Nb2SeS in Cm, ε_biax = +2% in the (001) plane by r2SCAN meta-GGA → a 6.861 angstrom, length of lattice vector b 6.943 angstrom, c lattice constant 12.05 angstrom, theoretical density 7.164 g/cm^3, average distance from each atom to its closest neighbor 2.564 angstrom, shortest center-to-vertex distance in the Se coordination polyhedron 2.578 angstrom
La2MoO6 in I-42m by r2SCAN meta-GGA → a 4.284 angstrom, c lattice constant 16.21 angstrom, theoretical density 5.245 g/cm^3, average distance from each atom to its closest neighbor 2.060 angstrom, shortest center-to-vertex distance in the O coordination polyhedron 1.768 angstrom, longest O bond length in the first coordination shell 2.425 angstrom; vs lab value: a = 4.089, c = 15.99 Å (diffraction)
Ni4SrBa3O8 in Imm2, -0.5% uniaxial strain parallel to [001] by r2SCAN meta-GGA → a 5.681 angstrom, length of lattice vector b 9.494 angstrom, c lattice constant 9.047 angstrom, theoretical density 5.870 g/cm^3, average distance from each atom to its closest neighbor 2.073 angstrom, shortest center-to-vertex distance in the O coordination polyhedron 1.875 angstrom
C17H15NO4 in P1, at 1.5 GPa by HSE06+D3 → a 5.960 angstrom, length of lattice vector b 7.437 angstrom, c lattice constant 7.699 angstrom, theoretical density 1.543 g/cm^3, average distance from each atom to its closest neighbor 1.120 angstrom, shortest center-to-vertex distance in the O coordination polyhedron 0.973 angstrom; vs lab value: C17H15NO4 (P1): a = 6.472, b = 7.728, c = 7.996 Å (single crystal, 293.15 K, single-crystal X-ray diffraction, on the paper's own axes)
TiHfSi4 in F222 by r2SCAN meta-GGA → a 4.912 angstrom, length of lattice vector b 8.422 angstrom, c lattice constant 8.727 angstrom, theoretical density 6.232 g/cm^3, average distance from each atom to its closest neighbor 2.583 angstrom, shortest center-to-vertex distance in the Si coordination polyhedron 2.563 angstrom
AgCd2GaS4 in Pmn21 by r2SCAN meta-GGA → a 8.176 angstrom, length of lattice vector b 6.928 angstrom, c lattice constant 6.635 angstrom, theoretical density 4.690 g/cm^3, average distance from each atom to its closest neighbor 2.380 angstrom, shortest center-to-vertex distance in the Ag coordination polyhedron 2.558 angstrom; vs lab value: a = 8.139, b = 6.939, c = 6.601 Å (293 K, diffraction, on the paper's own axes), density 4.7557 g/cm³ (orthorhombic, X-ray density)
Zn2Ni2NbTi in P-3m1 by r2SCAN meta-GGA → a 4.254 angstrom, c lattice constant 5.131 angstrom, theoretical density 8.032 g/cm^3, average distance from each atom to its closest neighbor 2.493 angstrom, shortest center-to-vertex distance in the Zn coordination polyhedron 2.457 angstrom, longest Zn bond length in the first coordination shell 2.792 angstrom
MnNi2 in P21/m by GGA-PBEsol → a 2.480 angstrom, length of lattice vector b 4.032 angstrom, c lattice constant 6.572 angstrom, theoretical density 8.863 g/cm^3, average distance from each atom to its closest neighbor 2.457 angstrom, ∠(a, c) of the conventional cell 100.8 degrees
EuOI in P4/nmm by rev-vdW-DF2 → a 4.003 angstrom, c lattice constant 9.152 angstrom, theoretical density 6.677 g/cm^3, average distance from each atom to its closest neighbor 2.674 angstrom; vs lab value: a = 3.993, c = 9.186 Å (PbFCl type)
CuTa2O6 in P42/mnm, -4.5% uniaxial strain along [110] by r2SCAN meta-GGA → a 4.672 angstrom, c lattice constant 9.264 angstrom, theoretical density 8.576 g/cm^3, average distance from each atom to its closest neighbor 1.968 angstrom, shortest center-to-vertex distance in the Cu coordination polyhedron 1.948 angstrom, longest Cu bond length in the first coordination shell 2.188 angstrom
Zr2Hf2C3O in R-3m, at 15 GPa by r2SCAN meta-GGA → a 3.233 angstrom, c lattice constant 31.49 angstrom, theoretical density 10.34 g/cm^3, average distance from each atom to its closest neighbor 2.249 angstrom, shortest center-to-vertex distance in the O coordination polyhedron 2.331 angstrom, longest O bond length in the first coordination shell 2.331 angstrom
Cs2PoI6 in Fm-3m by r2SCAN meta-GGA → a 12.00 angstrom, theoretical density 4.750 g/cm^3, average distance from each atom to its closest neighbor 3.284 angstrom, shortest center-to-vertex distance in the I coordination polyhedron 3.010 angstrom, longest I bond length in the first coordination shell 3.010 angstrom; vs lab value: a = 11.698 Å (cubic)
Ag5V in P2/m, at 6 GPa by r2SCAN meta-GGA → a 4.084 angstrom, length of lattice vector b 3.996 angstrom, c lattice constant 6.350 angstrom, theoretical density 9.987 g/cm^3, average distance from each atom to its closest neighbor 2.822 angstrom, shortest center-to-vertex distance in the V coordination polyhedron 2.825 angstrom
C3IN in P21/m, at 3 GPa by HSE06+D3 → a 5.132 angstrom, length of lattice vector b 6.012 angstrom, c lattice constant 5.917 angstrom, theoretical density 3.256 g/cm^3, average distance from each atom to its closest neighbor 1.340 angstrom, mean distance between the I site and its first-shell neighbors 1.961 angstrom
LaYTa2O8 in C2, +1% biaxial strain in the (001) plane by r2SCAN meta-GGA → a 7.190 angstrom, length of lattice vector b 11.33 angstrom, c lattice constant 5.124 angstrom, theoretical density 7.524 g/cm^3, average distance from each atom to its closest neighbor 1.977 angstrom, shortest center-to-vertex distance in the Y coordination polyhedron 2.332 angstrom
CrNaCs2F6 in Fm-3m by HSE06 hybrid DFT → a 8.760 angstrom, theoretical density 4.494 g/cm^3, average distance from each atom to its closest neighbor 2.218 angstrom; vs lab value: a = 8.706 Å (cubic elpasolite, high-pressure form)
Al5GaCo6 in Cmmm, ε_biax = +0.5% in the (001) plane by r2SCAN meta-GGA → a 4.018 angstrom, length of lattice vector b 12.05 angstrom, c lattice constant 5.631 angstrom, theoretical density 6.800 g/cm^3, average distance from each atom to its closest neighbor 2.448 angstrom, shortest center-to-vertex distance in the Co coordination polyhedron 2.443 angstrom
Ag3Au2Y3 in P-62m by r2SCAN meta-GGA → a 7.463 angstrom, c lattice constant 3.758 angstrom, theoretical density 9.017 g/cm^3, average distance from each atom to its closest neighbor 2.943 angstrom, shortest center-to-vertex distance in the Y coordination polyhedron 2.959 angstrom, longest Y bond length in the first coordination shell 3.381 angstrom
Pt2VSe3Te3 in Cm by rev-vdW-DF2 → a 19.91 angstrom, length of lattice vector b 3.825 angstrom, c lattice constant 5.540 angstrom, theoretical density 8.348 g/cm^3, average distance from each atom to its closest neighbor 2.582 angstrom, ∠(a, c) of the conventional cell 90.00 degrees
Hg3MgSe3Te in P3m1 by r2SCAN meta-GGA → a 4.411 angstrom, c lattice constant 14.37 angstrom, theoretical density 6.795 g/cm^3, average distance from each atom to its closest neighbor 2.666 angstrom, shortest center-to-vertex distance in the Te coordination polyhedron 2.787 angstrom, longest Te bond length in the first coordination shell 2.840 angstrom
VAuF6 in R-3 by HSE06 hybrid DFT → a 5.460 angstrom, c lattice constant 15.02 angstrom, theoretical density 4.650 g/cm^3, average distance from each atom to its closest neighbor 1.869 angstrom, shortest center-to-vertex distance in the Au coordination polyhedron 2.482 angstrom, longest Au bond length in the first coordination shell 2.482 angstrom
IrBaK2O5 in Immm, at 2 GPa by r2SCAN meta-GGA → a 3.828 angstrom, length of lattice vector b 5.861 angstrom, c lattice constant 12.44 angstrom, theoretical density 5.806 g/cm^3, average distance from each atom to its closest neighbor 2.186 angstrom, shortest center-to-vertex distance in the Ir coordination polyhedron 1.914 angstrom
LiNaFr2Te2 in P-4m2 by GGA-PBEsol → a 5.175 angstrom, c lattice constant 8.462 angstrom, theoretical density 5.357 g/cm^3, average distance from each atom to its closest neighbor 3.319 angstrom
Sn2ZnNiU2 in P-6m2, ε_biax = +2% in the (0001) plane by GGA-PBEsol → a 4.922 angstrom, c lattice constant 5.582 angstrom, theoretical density 11.88 g/cm^3, average distance from each atom to its closest neighbor 2.790 angstrom, shortest center-to-vertex distance in the Zn coordination polyhedron 2.791 angstrom, longest Zn bond length in the first coordination shell 3.166 angstrom
Zn2Pb2SeTe3 in P-4m2 by r2SCAN meta-GGA → a 4.406 angstrom, c lattice constant 14.29 angstrom, theoretical density 6.026 g/cm^3, average distance from each atom to its closest neighbor 2.781 angstrom, shortest center-to-vertex distance in the Te coordination polyhedron 2.657 angstrom, longest Te bond length in the first coordination shell 3.104 angstrom
AlTlCu2Se4 in I-42m by r2SCAN meta-GGA → a 5.779 angstrom, c lattice constant 11.29 angstrom, theoretical density 5.939 g/cm^3, average distance from each atom to its closest neighbor 2.450 angstrom
Y5C in R-3m, +2.4% uniaxial strain along [1-100] by r2SCAN meta-GGA → a 3.660 angstrom, c lattice constant 45.32 angstrom, theoretical density 4.398 g/cm^3, average distance from each atom to its closest neighbor 3.022 angstrom, shortest center-to-vertex distance in the C coordination polyhedron 2.476 angstrom, longest C bond length in the first coordination shell 2.517 angstrom
W8Pt in I4/mmm, at 8 GPa by r2SCAN meta-GGA → a 9.365 angstrom, c lattice constant 3.201 angstrom, theoretical density 19.71 g/cm^3, average distance from each atom to its closest neighbor 2.697 angstrom, shortest center-to-vertex distance in the W coordination polyhedron 2.661 angstrom, longest W bond length in the first coordination shell 3.201 angstrom
SnCdPb2Se2S2 in Pm, ε_biax = -1.6% in the (100) plane by r2SCAN meta-GGA → a 7.394 angstrom, length of lattice vector b 4.117 angstrom, c lattice constant 20.04 angstrom, theoretical density 7.085 g/cm^3, average distance from each atom to its closest neighbor 2.867 angstrom, shortest center-to-vertex distance in the Pb coordination polyhedron 2.917 angstrom
ilmenite SnCdO3 in R-3, +1.2% uniaxial strain parallel to [1-100] by HSE06 hybrid DFT → a 5.505 angstrom, c lattice constant 15.03 angstrom, theoretical density 7.114 g/cm^3, average distance from each atom to its closest neighbor 2.082 angstrom, shortest center-to-vertex distance in the Cd coordination polyhedron 2.221 angstrom, longest Cd bond length in the first coordination shell 2.515 angstrom; vs lab value: unstrained SnCdO3 (R-3): a = 5.453, c = 14.96 Å; unstrained SnCdO3 (perovskite type, Pnma): density 7.615 g/cm³ (X-ray cell volume)
NiCaO2 in P4/mmm, at 12 GPa by r2SCAN meta-GGA → a 3.695 angstrom, c lattice constant 3.077 angstrom, theoretical density 5.169 g/cm^3, average distance from each atom to its closest neighbor 1.987 angstrom, shortest center-to-vertex distance in the Ca coordination polyhedron 2.404 angstrom, longest Ca bond length in the first coordination shell 2.404 angstrom
NpBaO3 in Pm-3m by GGA-PBEsol → a 4.366 angstrom, theoretical density 8.427 g/cm^3, average distance from each atom to its closest neighbor 2.364 angstrom; vs lab value: a = 4.357 Å (cubic perovskite)